Computed values

Q: What does r2SCAN+D3(BJ) give for CdRbKFCl3 [Imm2]?
A: The electron effective mass m* is 0.48 m_0.

Q: What does DFT-HSE06 give for BiCoS [Pmn2_1] ((010) plane strained biaxially by +2.25%, remaining dimensions unchanged) (remark: doubtful)?
A: The calculated lowest direct band-gap energy E_dir is 0.648 eV.

Task: estimate the HISS result for GaPt2Sc [I-4m2].
Answer: DOS near E_F (about ±0.2 eV) 0.227 states/eV per atom and average Fermi velocity 9.191 10⁵ m/s

Task: estimate the DFT-HSE06 result for GaTi [Pnma].
Answer: total-energy difference E − E_P4/mmm 64.51 meV/atom

Q: What does optB88-vdW give for Sc3Pd2Zn3Si [P-62m]?
A: The E_f is -0.7 eV atom⁻¹.

Q: What does DSH give for C6Br4O6Ru2 [C2/m] (1 GPa)?
A: The calculated lowest direct band-gap energy E_dir is 5.128 eV.

Q: What does DFT-HSE06 give for Hf2SrPb2O7 [I4/mmm]?
A: The calculated lowest direct band-gap energy E_dir is 3.593 eV.

Task: estimate the HSE03+SOC result for AgSr2LiO4 [P4/mmm].
Answer: calculated energy band gap 2.1 eV

Task: estimate the DFT-HSE06 result for Tl2Fr2I3Br [Pm].
Answer: E_f -1.3 eV atom⁻¹

Task: estimate the AM05 result for Ag2MgSiS4 [P-42m].
Answer: E_f -0.6 eV atom⁻¹

Task: estimate the r2SCAN+D4 result for Ga5PN2Sb2 [R3m].
Answer: E_f 0.0 eV atom⁻¹

Task: estimate the DFT-PBEsol result for GaAcF6 [R-3m] (12 GPa) (remark: without LO-TO splitting).
Answer: highest-frequency Γ mode without LO–TO splitting 634 cm⁻¹

Q: What does DFT-PBEsol give for SnLiP [P6_3mc]?
A: The volume per atom is 20 A^3/atom.

Q: What does DFT-PBEsol give for Nb4Ti2C3 [P-3m1]?
A: The E_f is -0.6 eV atom⁻¹.

Q: What does DFT-PBEsol give for β-HgS [F-43m]?
A: The volume per atom is 25 A^3/atom.
In experiments on it, the volume is 25.05 Å³/atom (diffraction).

Task: estimate the DFT-r2SCAN result for In2SSe2 [Cm].
Answer: electron effective mass m* 0.17 m_0

Q: What does DFT (LDA) give for Si2CN4 [Aea2] ([001]–[100] shear strain: +2.25%)?
A: The strain energy E_s is 1.711 meV/atom and the shear stress σ_s is 1.844 GPa.

Q: What does DFT-PBEsol give for rocksalt ScS (+3.6% [110] uniaxial strain)?
A: The lowest ω_opt(Γ) (< 0 if imaginary) is 307.7 cm⁻¹.

Q: What does PET-OMAD-S (machine-learned potential) give for ordered MoAs1.75P0.25 [P3m1]?
A: The bulk modulus B_0 is 101 GPa.

Task: estimate the DFT-HSE06 result for AuAg2 [I4/mmm] (+2% biaxial strain parallel to (001)).
Answer: volume per atom 18 A^3/atom

Q: What does HSEsol give for VPd [Pm-3m]?
A: The DOS near E_F (about ±0.2 eV) is 0.706 states/eV per atom and the largest single-site spin moment (m_max) is 2.403 Bohr magnetons.

Task: estimate the DFT-r2SCAN result for Zn2BeSTe2 [P6_3mc] (+1.5% biaxial strain parallel to (11-20)).
Answer: strain energy E_s 4.089 meV/atom and ⟨σ_∥⟩ (tension positive) 1.829 GPa

Q: What does DFT-r2SCAN give for Cu2Si [Cmcm]?
A: The bulk resistivity at room temperature is 11 micro-ohm cm.

Task: estimate the PBEsol+DMFT result for Sn2Nb [I4/mmm].
Answer: maximum PM-phase persistent d-shell moment 0.108 Bohr magnetons, largest unscreened (instantaneous) d-shell local moment 1.781 Bohr magnetons and ratio of the quasiparticle effective mass to the band mass 1.111